Calculated properties

InScZnO4 in R3m
functional: LDA
volume per atom: 12.2 Å3/atom

hcp Ru in P63/mmc, -3.6% biaxial strain in the (11-20) plane, other dimensions held
functional: r2SCAN
remark: without LO-TO splitting
maximum zone-center phonon frequency (no LO-TO splitting): 332 cm⁻¹

Sm2ZnVO6 in P4/mmm
functional: LAK
remark: doubtful
N(E) within ~0.2 eV of EF: 0.591 states/eV per atom

LiLaTi2O6 in I-42m
functional: r2SCAN
unit-cell parameter a: 5.393 Å
unit-cell parameter c: 7.774 Å
mass density: 4.958 g/cm³
average nearest-neighbor distance ⟨dNN⟩: 2.048 Å
shortest bond length from La to its first coordination sphere: 2.482 Å
distance from lanthanum to the furthest atom in its first coordination sphere: 2.697 Å

LiAuS2 in Pnnm
functional: PBEsol
remark: doubtful
softest optical mode frequency at q = 0 (negative if unstable): -42.54 cm⁻¹

L10 PdHg, (001) biaxial strain, ε∥ = +4.5%, ε⊥ = 0
functional: PBE
average nearest-neighbor distance ⟨dNN⟩: 2.971 Å
shortest bond length from Pd to its first coordination sphere: 2.971 Å
distance from palladium to the furthest atom in its first coordination sphere: 3.223 Å

ferroelectric LiTaO3 in R3c, ε_biax = +2.4% in the (0001) plane
functional: PET-OMat-S (machine-learned potential)
volume per atom: 11.2 Å3/atom
observed: unstrained LiTaO3 (R3c): volume 10.57 Å³/atom (293 K, diffraction)

ordered Zn0.25Cd0.75O in Pm-3m
functional: r2SCAN
remark: doubtful: it includes the strain energy of another functional's geometry
enthalpy of formation: -1.25 eV per atom

Ti3Ta3Ru4Cu2 in P-3m1, ε_biax = -2.4% in the (0001) plane
functional: PET-OMAD-S (machine-learned potential)
volume per atom: 14.4 Å3/atom

Fe2PtPdNi4 in Pmmm
functional: PET-OMat-S (machine-learned potential)
enthalpy of formation: -0.12 eV per atom

PbSe, two-dimensional crystal, lattice fixed to that of SnSe
functional: HSE03
calculated Eg^dir: 1.377 eV

ordered BiOCl0.75Br0.25 in Amm2, ε_biax = -1.5% in the (001) plane
functional: PBE+D3(BJ)
volume per atom: 19.1 Å3/atom